Computed values

ordered GaTe<sub>0.5</sub>Se<sub>0.5</sub> (R3m, no. 160), 2D sheet, 2 layers
functional: PBE+D3(BJ)
remark: doubtful
ionisation energy: 5.5 eV

tungsten disulphide (P6<sub>3</sub>/mmc, no. 194), 2D sheet, 2 layers
functional: HSE06@PBE
ionisation energy: 5.5 eV
experiment: WS2 (R3m): ionisation energy 5.74 eV (film, 1 layer)

Ga<sub>2</sub>Ge<sub>2</sub>O<sub>7</sub> (001) (C2/c, no. 15), 4.6 Å film
functional: HSE06@PBE
ionisation energy: 8.3 eV

indium(III) arsenide, (110)-oriented film, about 9 Å thick
functional: r2SCAN+D3(BJ)
ionisation energy: 5.2 eV